Simulation summary

formula; symmetry; case; method; remark; V/N [Å3/atom]; experiment
Al3As2N; Cmc2_1; -; GGA-PBEsol; -; 17.6; -
SrGeSn2O6; Imm2; -; GGA-PBEsol; -; 13.0; -
Al2O3; Pnma; -; SevenNet-0+D3(BJ) (machine-learned potential); -; 10.5; Al2O3 (R-3c): volume 8.47 Å³/atom (300 K, diffraction)
La6As2SbBi3; C2/m; at 6 GPa; r²SCAN; -; 31.3; -
MgGeSb2O8; C2/m; -; vdW-DF-cx; -; 12.5; -
MgZnTe2; P-4m2; (3,3) superlattice; rMS-RPBEl; -; 31.8; -
Mg2GeZnO4; Pmm2; -; r²SCAN; -; 11.2; -
Ti2WC2Si; P-6m2; -; LDA; -; 11.5; -
HfPd3Zn2; P4/mmm; -; MACE-MPA-0 (machine-learned potential); -; 15.9; -
ScAg5; P-62m; -; GGA-PBEsol; -; 17.3; -
BaV2As2O11; R-3m; -; MS0; -; 14.4; -
MgScPt; P2_1/m; -; HISS+SOC; -; 18.5; -
Ga2BNP2; Cm; -; vdW-DF2; -; 15.4; -
WNi3; Pm-3n; -; SevenNet-l3i5 (machine-learned potential); -; 12.4; -
BaScSe2; R-3m; -; vdW-DF3-opt2; -; 26.3; -
PbSnSSe; R3m; at 0.5 GPa; CAM-B3LYP; doubtful: it relaxed to a cell whose proportions differ from the given one's by over 8%; 29.0; -
Sc2PbGe; Pm; -; LDA; -; 21.0; -
LuSc2S4; C2/m; -; HSE06; -; 20.9; -
NbVMo2; Imm2; -; GGA-PBEsol; -; 15.2; -
PbMg4S3Se2; C2/m; -; GGA-PBEsol; -; 20.3; -
NiZnGaAl; F-43m; -; GGA-PBEsol; -; 13.3; -
Y2SiSe; P4/mmm; -; GGA-PBEsol; -; 23.5; -
hexagonal magnesium boronitride; -; ε_[1-100] = +3%, uniaxial; GGA-PBEsol; -; 12.5; unstrained Mg3BN3 (P63/mmc): volume 12.46 Å³/atom (diffraction)
CrMo3Ru2; R-3m; +2.4% biaxial strain in the (11-20) plane; AM05; -; 14.7; -